First-principles data

Q: What does r²SCAN give for Nb2TiO3 (P4/mmm)?
A: The V/N is 12.1 Å3/atom.

Task: estimate the r²SCAN result for Pt7IrSi4 (P-43m).
Answer: V/N 15.2 Å3/atom

Q: What does the study of doping limits (r2SCAN+rVV10, against HSE06's band edges) give for Hf4TeSe7 (P3m1)?
A: The p-type pinning energy relative to the VBM is 0.09 eV and the n-type doping limit (E_CBM − EF) is -1.19 eV.

Task: estimate the r2SCAN+rVV10 result for AgRa6S5 (P-3m1).
Answer: density 6.12 g/cm^3, energy above the convex hull of competing phases 54 meV per atom, atomization energy per atom 4.27 eV per atom and D(EF) 0.29 per eV per atom

Task: estimate the r2SCAN, against HSE06's band edges result for H in an interstitial position (H_i) in Cu2NaRbTe2 (P-3m1).
Answer: acceptor CTL w.r.t. VBM 0.40 eV and depth of the deepest CTL from the closest band edge 0.40 eV

Task: estimate the PBEsol result for BeCo3U2 (P63/mmc).
Answer: density 14.30 g/cm^3, energy above the convex hull of competing phases -10 meV per atom and D(EF) 1.10 per eV per atom

Q: What does r²SCAN give for the (10-10) surface of NiPt (P63/mmc)?
A: The H2O adsorption energy ΔE_ads in the molecular state from r2SCAN is -0.63 eV.

Task: estimate the HSE06 result for Zn6PtO8 (C2/m).
Answer: calculated VBM–CBM gap 2.72 eV

Task: estimate the r²SCAN result for the (111) facet of SnGaScSrBaO3 (Pbcm).
Answer: surface energy per unit area 0.68 J/m^2

Task: estimate the HSE06 result for Zr2HfO6 (P21/c).
Answer: V/N 11.7 Å3/atom

Task: estimate the r²SCAN result for AuPO3 (P21/c).
Answer: density 5.59 g/cm^3, energy above the convex hull of competing phases 62 meV per atom and atomization energy per atom 4.54 eV per atom

Task: estimate the r2SCAN+rVV10 result for TiTe2 (P-31c).
Answer: net spin moment 0.00 Bohr magnetons per atom

Q: What does r2SCAN+rVV10 give for AgCuPt2Sr5Sb4Cl2 (P3m1) (remark: with most of the surface rearranged)?
A: The elongation of the equilibrium crystal habit is 1, the Wulff shape flatness is 1.67, the percentage of total facet area from the dominant form in the equilibrium morphology is 32 %, the Wulff-shape surface energy Σγ_hkl A_hkl/ΣA_hkl is 0.53 J/m^2, the formation energy of a 5 nm nanoparticle is -1.042 eV per atom and the Wulff shape sphericity Ψ is 0.89.

Q: What does r²SCAN give for GaY3S2 (Immm)?
A: The density is 4.88 g/cm^3, the energy above the convex hull of competing phases is 14 meV per atom, the atomization energy per atom is 5.30 eV per atom and the D(EF) is 0.18 per eV per atom.

Task: estimate the r²SCAN result for PdMg2O4 (P4122).
Answer: density 4.79 g/cm^3, energy above the convex hull of competing phases -19 meV per atom and atomization energy per atom 4.65 eV per atom

In experiments on VSi2 (P6422), the band gap is 0 eV (a metal, no gap).
Task: estimate the PBEsol result for C40 vanadium disilicide.
Answer: calculated VBM–CBM gap 0.00 eV

Q: What does r²SCAN give for Zn2NiO4 (P4122)?
A: The G is 70 GPa and the Young's modulus (Y) is 188 GPa.

Task: estimate the r²SCAN result for the (001) facet of Al5Ni8Mn7 (P4/mmm).
Answer: surface energy per unit area 2.30 J/m^2

Q: What does r2SCAN+rVV10 give for the (111) facet of Tc3As7 (Im-3m)?
A: The surface energy per unit area is 1.18 J/m^2.

Q: What does G0W0 from r2SCAN give for AlIn3O6 (R-3)?
A: The calculated minimum direct gap minus fundamental gap from G0W0, excluding exciton binding is 0.15 eV.

Task: estimate the r2SCAN+rVV10 result for AlYSe2 (R-3m).
Answer: formation enthalpy -1.22 eV per atom

Task: estimate the r2SCAN+U result for CoTl2TeO7 (Imma).
Answer: highest magnetic moment on any atom 2.63 Bohr magnetons, μ_0M_s 0.00 T, spin polarization ratio at the Fermi energy (absolute value) 0.00 % and energetic preference for ferromagnetism over the lowest-lying alternative ordering -7 meV per magnetic atom

Q: What does r²SCAN give for BaRbSbO4 (Pnma)?
A: The calculated VBM–CBM gap is 3.47 eV.

Task: estimate the r²SCAN result for Al2ScSi2 (P-3m1).
Answer: density 2.79 g/cm^3, atomization energy per atom 4.43 eV per atom and D(EF) 0.339 per eV per atom

Q: What does G0W0 with spin-orbit coupling give for CdMg3S4 (Pm-3m)?
A: The calculated VBM–CBM gap is 1.94 eV.

Task: estimate the r²SCAN result for the (100) facet of Al2HgO4 (Fd-3m).
Answer: surface energy per unit area 0.94 J/m^2

In experiments on SrO (Fm-3m), the shear modulus is 58.7 GPa. In experiments on SrO (cubic, Fm-3m), the Young's modulus is 143 GPa (polycrystal, 293 K, isotropic average from single-crystal data).
Task: estimate the r²SCAN result for SrO (P-3m1).
Answer: G 55 GPa and Young's modulus (Y) 137 GPa

Q: What does r²SCAN give for Ag5Ga6O12 (P-3m1)?
A: The density is 6.76 g/cm^3, the energy above the convex hull of competing phases is 52 meV per atom, the atomization energy per atom is 4.26 eV per atom and the D(EF) is 0.30 per eV per atom.

Q: What does the study of adsorption in HSE06+D4 (starting from r2SCAN's structures) give for the (10-10) facet of Ti2HfBa3O9 (P-3m1) (slab: large)?
A: The CO adsorption energy (HSE06+D4) is -0.31 eV.

Task: estimate the r²SCAN result for Zr16Si4C5N15 (P3m1).
Answer: density 6.46 g/cm^3, energy above the convex hull of competing phases 38 meV per atom, atomization energy per atom 7.03 eV per atom and D(EF) 0.12 per eV per atom

Task: estimate the r²SCAN result for AlCo4Fe6Mn (Pmma).
Answer: highest magnetic moment on any atom 3.36 Bohr magnetons, μ_0M_s 0.00 T, spin polarization ratio at the Fermi energy (absolute value) 0.00 % and energetic preference for ferromagnetism over the lowest-lying alternative ordering -11 meV per magnetic atom

Q: What does r²SCAN give for AlCu3LiSbO6 (P6322)?
A: The net spin moment is 0.00 Bohr magnetons per atom.